Simulation summary

At the PBE+D3(BJ) level, a neutral S vacancy (site 1 of 4) in NbSSe (space group P3m1) (36-atom cell, from the pure elements) shows a ΔEf of 3.02 eV.
At the GGA-PBEsol level, a (112̄0)-oriented surface of trigonal GaAlN₂ (space group #156) (t_film = 4.7 Å) shows an ionisation energy of 5.52 eV.
At the LDA level, Mg substituting for Ga in In2GaSb2As (space group Cm) (1 in 6) (remark: doubtful: it includes the strain energy of another functional's geometry) shows an energy of substitution of 0.21 eV.
According to GGA-PBE, a neutral missing oxygen atom (site 1 of 2) in hexagonal disodium peroxide (NaO) (space group #189) (36-atom simulation cell, Na-rich chemical potentials) has a ΔEf of -1.00 eV.
At the MACE-MPA-0 (machine-learned potential) level, a neutral Ge vacancy (site 5 of 6) in Ge6Si (space group C2/m) (56-atom cell, Ge-rich) shows a ΔEf of 2.00 eV.
At the WC level, a (001)-oriented surface of rocksalt hafnium(III) nitride (space group #225) (t_film = 18.2 Å) shows a near-Fermi-level density of states (DOS, window half-width ≈ 0.2 eV) of 0.303 states/eV per atom.
At the PBE+D3(BJ) level, inverse perovskite Sr₃PbO shows a formation enthalpy of -1.52 eV atom⁻¹.
According to r2SCAN+rVV10, 3R-MoSSe (space group #160) has a calculated energy gap of 0.76 eV. Experimentally, MoSSe (P3m1) has an optical gap of 1.68 eV (film, 1 layer, photoluminescence).
According to GGA-PBEsol, a (100)-oriented surface of orthorhombic Al₃N₂As (space group #44) (t_film = 6.6 Å) (remark: doubtful: it includes the strain energy of another functional's geometry) has a surface energy of 1.10 J/m2.
According to r²SCAN, germanium substituting for arsenic in CuPt-ordered Ga₂AsSb (1 of 7 replaced) has an a-axis lattice constant of 4.161 angstrom, a unit-cell edge length c of 20.61 angstrom, a mean distance between the dopant and its 4 nearest neighbours of 2.456 angstrom and a ΔV_atom/V_atom of -0.217 %.
According to PBE+D3, Cd substituting for In (next to 3 As and 1 P) in In2PAs (space group R3m) (under +3% of biaxial strain in the (0001) plane ({111} on the underlying cubic axes), 1 in 14) has a calculated ε(lowest unoccupied) − ε(highest occupied) of 0.000 eV.
According to AM05, half-Heusler LuNiSb has a calculated largest energy gap near the Fermi level of 0.270 eV and a calculated ε(lowest unoccupied) − ε(highest occupied) of 0.270 eV.
At the r²SCAN level, a (001)-oriented surface of monoclinic disilver carbonate (t_film = 5.0 Å) shows an ionisation energy of 6.01 eV.
At the GGA-PBE level, tantalum substituting for titanium in orthorhombic TiNiSi₂ (space group #47) (doped with 12.5% tantalum and biaxially strained by +1.5% in the (010) plane (tetragonal {110})) shows a near-Fermi-level density of states (DOS, window half-width ≈ 0.4 eV) of 0.509 states/eV per atom.
At the GGA-PBEsol level, a (101̄0)-oriented surface of trigonal InGa₅As₆ (space group #157) (t_film = 12.1 Å) shows an electron affinity χ of 3.96 eV.
At the GGA-PBEsol level, a neutral missing sulfur atom (site 3 of 6) in trigonal HgZn₇S₆Te₂ (space group #156) (supercell of 48 atoms) shows a mean outward NN displacement Δr around the defect of -0.415 angstrom and a greatest distance moved by any host atom of 0.608 angstrom.
According to r²SCAN, the (11-20) surface of MgGeN2 (space group P3m1) (9.6 Å film) has a surface energy of 1.21 J/m2.
According to GGA-PBEsol, the (010) surface of Ta2O5 (space group Cmmm) (13.0 Å film) has an electron affinity χ of 4.72 eV. As measured, Ta2O5 (phase not stated) has an electron affinity of 3.2 eV.
At the SevenNet-0+D3(BJ) (machine-learned potential) level, a neutral O vacancy (next to 1 Al and 1 Sb) in Ba2AlSbO6 (space group P4/mmm) (30-atom cell, from the pure elements) shows a ΔEf of 3.21 eV.
At the LDA level, a (100)-oriented surface of tetragonal CaFe₂PAs (space group #107) (t_film = 7.7 Å) (remark: doubtful) shows a surface energy of 2.06 J/m2.
According to GGA-PBEsol, neutral interstitial hydrogen in t-elemental selenium (supercell of 27 atoms) has a greatest distance moved by any host atom of 0.474 angstrom.
At the r2SCAN+rVV10 level, a (112̄0)-oriented surface of rhombohedral Zn₂AsBr (space group #160) (t_film = 8.1 Å) shows an electron affinity χ of 3.88 eV.
According to rev-vdW-DF2, phosphorus substituting for tellurium (site 1 of 3) in trigonal WMoSeTe₃ (space group #156) (1 of 12 replaced) (remark: doubtful: the moment doesn't fit the electron count, so bands are partly filled on this k-mesh) has a cell spin magnetic moment of 0.677 Bohr magnetons and a maximum spin magnetic moment on a single atom of 0.094 Bohr magnetons.
At the HSE06@PBE level, a (110)-oriented surface of orthorhombic GaAlAs₂ (space group #31) (t_film = 10.8 Å) shows a calculated energy gap of 1.48 eV.